Simulation summary

[vdW-DF3-opt2] B2 CsI: unit-cell parameter a = 4.512 Å [expt.: a = 4.57 Å (CsCl type, 298 K)]
[PBE+D3] wadeite-type K2Si4O9: unit-cell parameter a = 6.629 Å, c lattice constant = 9.586 Å [expt.: a = 6.612, c = 9.51 Å (diffraction)]
[rVV10] Heusler Ni2ZrAl: unit-cell parameter a = 6.154 Å [expt.: a = 6.12 Å]
[r2SCAN+D3] orthorhombic VOCl (Pmmn): unit-cell parameter a = 3.291 Å, cell length b = 3.746 Å, c lattice constant = 7.903 Å [expt.: a = 3.77, b = 3.297, c = 7.907 Å (orthorhombic Pmmn, paramagnetic, 150 K, neutron powder diffraction, on the paper's own axes)]
[DFT (PBEsol)] monoclinic Tl3CuNb2Se12 (P21/c): unit-cell parameter a = 9.536 Å, cell length b = 13.187 Å, c lattice constant = 16.724 Å, lattice angle β = 118.16 °
[vdW-DF2] trigonal Te (P3121): unit-cell parameter a = 4.865 Å, c lattice constant = 6.052 Å [expt.: a = 4.46, c = 5.93 Å (A8)]
[HSEsol] delafossite LaCuO2: unit-cell parameter a = 3.809 Å, c lattice constant = 16.831 Å [expt.: a = 3.833, c = 17.092 Å (delafossite)]
[B3LYP] orthorhombic Cs2Cd3Te4 (Ibam): unit-cell parameter a = 7.050 Å, cell length b = 13.581 Å, c lattice constant = 16.157 Å [expt.: a = 6.667, b = 13.01, c = 15.39 Å (diffraction, on the paper's own axes)]
[optB88-vdW] cubic GdAl2 (Fd-3m): unit-cell parameter a = 7.907 Å [expt.: a = 7.903 Å (MgCu2 type (C15), X-ray diffraction)]
[SCAN] LuIr2 (Fd-3m): unit-cell parameter a = 7.400 Å [expt.: a = 7.453 Å (diffraction)]
[HSE06 hybrid DFT] tetragonal MnSn2 (I4/mcm): unit-cell parameter a = 6.952 Å, c lattice constant = 5.541 Å [expt.: a = 6.659 Å (CuAl2 (C16) type, X-ray diffraction)]
[revPBE] cubic HoRh2 (Fd-3m): unit-cell parameter a = 7.562 Å [expt.: a = 7.426 Å (C15 Cu2Mg type)]
[AM05] cubic PrB6 (Pm-3m): unit-cell parameter a = 4.119 Å [expt.: a = 4.13 Å (cubic, X-ray diffraction)]
[PBE0] Mg3Sb2 (P-3m1): unit-cell parameter a = 4.567 Å, c lattice constant = 7.214 Å [expt.: a = 4.54, c = 7.23 Å (trigonal)]
[DFT (PBE)] 1T-FeI2: unit-cell parameter a = 4.021 Å, c lattice constant = 7.575 Å [expt.: a = 4.04, c = 6.75 Å (CdI2 type)]
[vdW-DF-cx] beta-pyrochlore KOs2O6: unit-cell parameter a = 10.119 Å [expt.: a = 10.09 Å (beta-pyrochlore)]
[HSE06 hybrid DFT] rhombohedral ScCl3 (R-3): unit-cell parameter a = 6.459 Å, c lattice constant = 20.892 Å [expt.: a = 6.38, c = 17.79 Å (hexagonal)]
[revTPSS] C49 ZrSi2: unit-cell parameter a = 3.682 Å, cell length b = 14.580 Å, c lattice constant = 3.661 Å [expt.: a = 3.698, b = 14.761, c = 3.665 Å (X-ray powder diffraction, on the paper's own axes)]
[r2SCANh] β-Na2S2: unit-cell parameter a = 4.454 Å, c lattice constant = 10.217 Å [expt.: a = 4.494, c = 10.228 Å (X-ray rotation and powder photographs)]
[revPBE] TaNi3 (P21/m): unit-cell parameter a = 4.571 Å, cell length b = 5.155 Å, c lattice constant = 8.700 Å, lattice angle β = 100.82 ° [expt.: a = 4.532, b = 5.125, c = 8.632 Å (quoted cell, on the paper's own axes)]
[r2SCAN meta-GGA] rutile NiF2 (P42/mnm): unit-cell parameter a = 4.649 Å, c lattice constant = 3.061 Å [expt.: a = 4.65, c = 3.084 Å (diffraction)]
[HSE06+D3] kamiokite (Fe2Mo3O8) (remark: D3 may have made this false): unit-cell parameter a = 5.714 Å, c lattice constant = 10.097 Å [expt.: a = 5.773, c = 10.054 Å (hexagonal kamiokite, paramagnetic, 300 K, powder X-ray diffraction refinement)]
[revPBE+D3] bcc Fe: unit-cell parameter a = 2.804 Å [expt.: a = 2.86 Å]
[revPBE] HoAu2 (I4/mmm): unit-cell parameter a = 3.761 Å, c lattice constant = 9.091 Å [expt.: a = 3.677, c = 8.942 Å (diffraction)]
[PBE0] cubic Rb2SnBr6: unit-cell parameter a = 10.870 Å [expt.: a = 10.6 Å (J1_1 (K2PtCl6 type), diffraction)]
[revPBE+D3] Sc2Al (P63/mmc): unit-cell parameter a = 4.811 Å, c lattice constant = 6.026 Å [expt.: a = 4.888, c = 6.166 Å (Ni2In type, powder, X-ray diffraction)]
[PBE0] tetragonal NH6AsO4 (I-42d): unit-cell parameter a = 7.495 Å, c lattice constant = 8.285 Å [expt.: a = 7.699, c = 7.729 Å (tetragonal KDP type, 298 K)]
[r2SCAN+D4] Nd3Ni13B2 (P6/mmm): unit-cell parameter a = 4.977 Å, c lattice constant = 10.801 Å [expt.: a = 5.023 Å (298 K)]
[B3LYP] cubic DyNiSb (F-43m): unit-cell parameter a = 6.399 Å [expt.: a = 6.298 Å (MgAgAs type (half-Heusler))]
[rev-vdW-DF2] LaAuSb2 (P4/nmm): unit-cell parameter a = 4.473 Å, c lattice constant = 10.417 Å [expt.: a = 4.434, c = 10.472 Å (tetragonal ZrCuSi2 type, powder XRD)]
[optB86b-vdW] La5Ge3 (P63/mcm): unit-cell parameter a = 8.963 Å, c lattice constant = 6.820 Å [expt.: a = 8.946, c = 6.893 Å (polycrystal, powder X-ray diffraction)]
[PBE0] orthorhombic LaInO3 (Pnma): unit-cell parameter a = 5.940 Å, cell length b = 8.239 Å, c lattice constant = 5.717 Å [expt.: a = 5.941, b = 8.219, c = 5.725 Å (orthorhombic perovskite, single crystal, Pnma setting, on the paper's own axes)]